| Compound | Space group | System | measured | Functional | Remark | Volume [Å³ per atom] |
|---|---|---|---|---|---|---|
| monoclinic ordered PbGe₃.₅Si₀.₅ | Cm | - | - | PBEsol | - | 26 |
| tetragonal Ru₂LaGeP | I4mm | - | - | LDA | - | 17 |
| rhombohedral Al₂Ga₂BSb₅ | R3m | - | - | PET-OMAD-S (machine-learned potential) | - | 27 |
| tetragonal Cs₂TeCl₄Br₂ | I4/mmm | - | - | r2SCAN | - | 35 |
| ZrMo2CN2 | Imm2 | - | - | r2SCAN+rVV10 | - | 11 |
| BaGeF6 | R-3m | - | volume = 13.63 Å³/atom (diffraction) | PBEsol | - | 14 |
| monoclinic ordered CaCd₀.₅Zn₀.₅SeS | C2 | - | - | r2SCAN-L | - | 28 |
| cubic PtCoSi | F4̄3m | - | - | r2SCAN | - | 14 |
| CdZn2S2Se | Imm2 | - | - | PBEsol | - | 22 |
| CaInSnH | P3m1 | - | - | HISS | - | 23 |
| PtCuAgSb | F-43m | - | - | AM05 | - | 16 |
| monoclinic ordered MgSe₀.₁₂₅S₀.₁₂₅Te₀.₇₅ | Pm | - | - | TPSS | - | 32 |
| CoCu7 | Fm-3m | - | - | HSE06 | not the ground state; doubtful | 12 |
| tetragonal Zn₂CuY₃ | P4/mmm | - | - | PBEsol | - | 21 |
| tetragonal Rb₂Te | P4/nmm | - | - | PBEsol | - | 46 |
| MgGeP2 | I-42d | +1% biaxial strain in the (100) plane | - | HSE06 | - | 22 |
| rhombohedral InAgSe₂ | R3̄m | - | InAgSe2 (I-42d): volume = 27.00 Å³/atom (diffraction) | MACE-MPA-0 (machine-learned potential) | - | 23 |
| trigonal WAlYSe₆ | P312 | - | - | PBEsol | - | 24 |
| RaAlInTe4 | I222 | +2.4% uniaxial strain along [100] | - | PBEsol | - | 37 |
| monoclinic MnTi₇Ge₄ | C2/m | biaxially strained by +0.8% in the (001) plane | - | HSE06 | - | 16 |
| tetragonal Ru₂VZr | P4/mmm | - | - | HISS | - | 16 |
| tetragonal B₂NP | P4̄m2 | biaxially strained by +2.4% in the (110) plane | - | r2SCAN | - | 9 |
| cubic Nb₂TaTi | F4̄3m | - | - | vdW-DF3-opt2 | - | 17 |
| tetragonal NiAgRu₂ | P4mm | - | - | MACE-MPA-0 (machine-learned potential) | - | 14 |
| ReTiB2 | Amm2 | - | - | AM05 | - | 10 |
| Ti6ZnAl | Pm-3 | - | - | HSE06 | - | 16 |
| hexagonal CuPtMo | P6̄m2 | - | - | r2SCAN+SOC | - | 14 |
| tetragonal ordered Sc₀.₅Al₀.₅N | P4/mmm | biaxially strained by +2.4% in the (001) plane | - | r2SCAN | - | 10 |
| rhombohedral ZnAu₃Y₂ | R3̄m | - | - | r2SCAN | - | 20 |
| orthorhombic LuO₃ | Cmcm | biaxially strained by +2% in the (001) plane | - | r2SCAN+rVV10 | - | 11 |
| cubic ordered Nb₀.₇₅Ta₀.₂₅ | Fm3̄m | - | - | HSE06 | - | 18 |
| monoclinic Sn₂MoHfS₈ | C2/m | under 1 GPa | - | HSE06 | - | 23 |